First-principles data

## Gd2 Pd2 Pt5 in C2, no. 5
r2SCAN results
E_f: -0.88 eV per atom

## Ba1 Cr1 O3 in P6_3/mmc, no. 194
r2SCAN+rVV10 results
E_f: -2.69 eV per atom

## Fe3 Rh2 in R-3m, no. 166
r2SCAN results
E_f: -0.16 eV per atom

## Tl2AgVO4 in P21/m
r2SCAN+rVV10 results
E_f: -1.54 eV per atom

## Cs2LiScBr6 in Fm-3m
r2SCAN results
E_f: -2.01 eV per atom

## Ag1 Bi2 Cl1 Se3 in P2_1/m, no. 11
r2SCAN+rVV10 results
E_f: -0.54 eV per atom

## Al5 C3 N1 in R-3m, no. 166, no spin
r2SCAN results
E_f: -0.46 eV per atom

## Au2 Cd1 Y1 in Fm-3m, no. 225
r2SCAN results
E_f: -0.72 eV per atom

## Be1 Ca2 Pd1 Pt2 in P4_32_12, no. 96
r2SCAN results
E_f: -0.83 eV per atom

## Hf3Ni2Os3B2 in P2/m
r2SCAN results
E_f: -0.64 eV per atom

## Ba1 Mo1 O2 in P4/mmm, no. 123
r2SCAN+U results
E_f: -2.21 eV per atom

## NaScO2 in Fd-3m
r2SCAN results
E_f: -3.10 eV per atom

## Hf1 Pt1 Si1 in P2_1/m, no. 11
r2SCAN results
E_f: -1.16 eV per atom

## AlSCl in P3m1
rev-vdW-DF2 results
E_f: -1.39 eV per atom

## Ni1 O6 Os1 Sr2 in Fm-3m, no. 225
r2SCAN results
E_f: -2.08 eV per atom

## B2 Rh1 Ru1 W2 in Amm2, no. 38
r2SCAN results
E_f: -0.19 eV per atom

## B2 Ir1 Li2 Re1 in Fdd2, no. 43
r2SCAN results
E_f: -0.26 eV per atom

## Hf1 Rh1 Sn1 in P-62m, no. 189
r2SCAN results
E_f: -0.76 eV per atom

## Al1 O4 P1 in P-42_1c, no. 114
r2SCAN results
E_f: -2.83 eV per atom
expt.: Al1 O4 P1 (P3221): formation enthalpy = -1734 kJ/mol (298.15 K, HF solution calorimetry of Juza et al.)

## Ba2 Cd13 Mg4 in R3m, no. 160
r2SCAN results
E_f: -0.24 eV per atom

## CsNiSb in Pnma
r2SCAN results
E_f: -0.32 eV per atom

## LiLuOF2 in P21/m
r2SCAN results
E_f: -3.70 eV per atom

## BaHgS2 in Pmc21
r2SCAN+rVV10 results
E_f: -1.38 eV per atom

## Mg1 Na2 Te2 in Ibam, no. 72
r2SCAN+rVV10 results
E_f: -1.07 eV per atom